Simulation summary

1. Al1 Ga2 In3 N6 (No. 146): HSE06 calculated maximum bandgap in the neighbourhood of the Fermi energy 1.789 eV, calculated E_LUMO − E_HOMO 1.789 eV
2. Al3 N2 O6 Sc3 (No. 12), tin on the scandium site (4-fold site), 1 in every 6 substituted: PBEsol calculated maximum bandgap in the neighbourhood of the Fermi energy 0.950 eV, calculated E_LUMO − E_HOMO 0.000 eV
3. Nb1 O5 Ta1 (No. 5), nitrogen on the oxygen site (site 1 of 6), 1 in every 30 substituted: HSE06 calculated maximum bandgap in the neighbourhood of the Fermi energy 2.839 eV, calculated E_LUMO − E_HOMO 2.839 eV, net magnetic moment of the simulation cell (spin only) 1 Bohr magnetons, maximum local spin moment 0.712 Bohr magnetons
4. Ag2 Ge1 Mg1 O4 (No. 82), gold on the magnesium site, 1 in every 4 substituted: HSE06 (remark: doubtful) calculated maximum bandgap in the neighbourhood of the Fermi energy 1.119 eV
5. K4 Nb1 O12 Ta3 (No. 229), neutral niobium on the tantalum site, supercell of 40 atoms: DD-r2SCANH calculated maximum bandgap in the neighbourhood of the Fermi energy 3.799 eV, calculated E_LUMO − E_HOMO 3.799 eV
6. Ga3 In1 N4 (No. 25): B1WC calculated maximum bandgap in the neighbourhood of the Fermi energy 1.988 eV, calculated E_LUMO − E_HOMO 1.988 eV [lab value: Ga3 In1 N4 (alloy, P63mc): band gap 2.55 eV (film, 105 nm, 295 K, optical transmission)]
7. Hf5 Se7 Te3 (No. 8): HSE06+D3(BJ) calculated maximum bandgap in the neighbourhood of the Fermi energy 0.341 eV, calculated E_LUMO − E_HOMO 0.341 eV
8. Si1 Sn1 (No. 25): HISS calculated maximum bandgap in the neighbourhood of the Fermi energy 0.487 eV, calculated E_LUMO − E_HOMO 0.487 eV
9. Cd1 S4 Se2 Zn5 (No. 6), phosphorus on the selenium site (site 1 of 2), 1 in every 4 substituted: HSE06 calculated maximum bandgap in the neighbourhood of the Fermi energy 2.251 eV, calculated E_LUMO − E_HOMO 0.000 eV
10. cubic barium stannate (No. 221): DD-r2SCANH calculated maximum bandgap in the neighbourhood of the Fermi energy 3.668 eV, calculated E_LUMO − E_HOMO 3.668 eV [lab value: band gap 3.2 eV (perovskite)]
11. Cd3Se2Te (I-4m2), neutral Se interstitial, 30-atom cell: r2SCAN0 calculated maximum bandgap in the neighbourhood of the Fermi energy 2.441 eV, calculated E_LUMO − E_HOMO 2.441 eV
12. Mn4 O8 Sn1 (No. 12), sulfur on the oxygen site (site 2 of 3), 1 in every 16 substituted: PBE0 (remark: not the ground state) calculated maximum bandgap in the neighbourhood of the Fermi energy 3.103 eV, calculated E_LUMO − E_HOMO 3.103 eV, net magnetic moment of the simulation cell (spin only) 32 Bohr magnetons, maximum local spin moment 3.531 Bohr magnetons